Computed values

Formula, Space group, System, Theory, Remark, Result, measured
KCu5S3, Aem2, -, r²SCAN, -, computed band gap 0.22 eV, -
LiMoO₃Cl, P2₁/m, -, r²SCAN+D4, -, formation energy -2.03 eV per atom, -
CsRbH₂, P4/mmm, -, r²SCAN+rVV10, -, volume 24.4 Å³ per atom, -
"Hf/(AlN)_12/GaN (ε = −1%, In in channel layer 4)", -, -, LDA, planes in order from the GaN, sheet density 43.7 10¹²/cm²; least buckling of a nitride plane 0.55 Å; depth of the electron gas 7.35 Å; subband splitting 1.03 eV, -
"GaSb with 40% AlSb, doped with 10^18.85 cm⁻³ Be, grown at 650 °C with anion share 0.85 and 10^−3 bar of hydrogen, annealed at 350 °C", -, -, r²SCAN, -, log10 of the holes per cm³ 18.85; log10 of the compensating charge per cm³ 13.96; log10 of the solubility per cm³ 20.40; supersaturation -0.642 eV, -
SrSc2Se4, Pnma, -, HSE, -, computed least direct gap 1.66 eV, -
NbAs (niobium monoarsenide), P-6m2, -, r²SCAN+rVV10, -, magnetic moment 0.00 μB per atom, -
CaThSi3, Cmcm, -, r²SCAN+rVV10, -, density 5.51 g/cm³; energy above competing phases 29 meV/atom; cohesive energy 5.21 eV/atom; states at Fermi level 0.59 per eV per atom, -
LaThBiN, P4/nmm, -, r²SCAN, -, formation energy -1.43 eV per atom, -
EuRh₆Sb₄, P-6m2, -, r²SCAN, the magnetic order is undecided, largest atomic moment 6.78 μB; magnetisation 0.00 T; size of the spin polarisation at Fermi level 0.0 %; lead of parallel spins over the best other order -3 meV per magnetic atom, -
SrPd₃H, Pm-3m, -, r²SCAN+rVV10, -, magnetic moment 0.00 μB per atom, -
CsBePO₄ (caesium beryllium phosphate), P6₃mc, -, r²SCAN, -, magnetic moment 0.00 μB per atom, -
Cs2LiScCl6:Cr³⁺, -, -, "embedded-cluster CASCI(3,5) on r²SCAN orbitals", -, ²E level 1.716 eV; ⁴T2 absorption 1.368 eV; emission energy 1.036 eV, -
CeThO₄, R-3m, -, HSE, -, computed band gap 2.88 eV, -
SrCa₂N₂, P-3m1, -, r²SCAN, -, formation energy -0.82 eV per atom, -
Ca2Ir, Fm-3m, -, GGA-PBE, -, formation energy -0.20 eV per atom, -
Lu₂Os, I4/mcm, -, GGA-PBE, -, formation energy -0.29 eV per atom, -
CuScSe2, P3m1, -, r²SCAN, -, magnetic moment 0.00 μB per atom, -
PrGaSi, I4₁md, -, r²SCAN, -, volume 21.5 Å³ per atom, -
CsKWO4, C2/m, -, HSE, -, computed band gap 6.24 eV, -
1T-platinum disulphide, -, -, r²SCAN+D4, -, density 7.58 g/cm³; energy above competing phases -87 meV/atom, "density 7.66 g/cm³ (hexagonal, powder)"
layered perovskite distrontium titanate, -, -, an optimally tuned hybrid with spin-orbit coupling, -, computed band gap 4.04 eV, "band gap 3.52 eV (powder, 295 K, diffuse reflectance)"
La₃CuSnS₇, P6₃, (10-10) face, r²SCAN, -, surface energy 0.60 J/m², -
Sm₂NiBi₄, P-4m2, (001) face, RPBE, -, adsorption energy of C by RPBE 3.58 eV; adsorption energy of CH3 by RPBE 1.00 eV; adsorption energy of C less that of CH3 by RPBE 2.58 eV, -
rock-salt ThC, Fm-3m, -, GGA-PBEsol, -, density 10.92 g/cm³; states at Fermi level 0.55 per eV per atom, density 10.65 g/cm³ (given as specific gravity)
BaLuPt, P4/nmm, -, r²SCAN+rVV10, -, magnetic moment 0.00 μB per atom, -
millerite (NiS), R3m, -, GGA-PBE, -, volume 13.9 Å³ per atom, volume 13.96 Å³/atom (diffraction)
Sm2Ti2O7, Fd-3m, -, r²SCAN, -, formation energy -3.60 eV per atom, -
(NH4)2Zn2P6O18·8H2O, P-1, -, r²SCAN+rVV10, -, magnetic moment 0.00 μB per atom, -
La₂ThAl₄, Immm, -, r²SCAN, -, magnetic moment 0.14 μB per atom, -
B2 AuCd, -, -, r²SCAN, -, magnetic moment 0.00 μB per atom, -
Cs₂Mg₂(SO₄)₃, P6₃, (11-20) face, r²SCAN, -, surface energy 0.50 J/m², -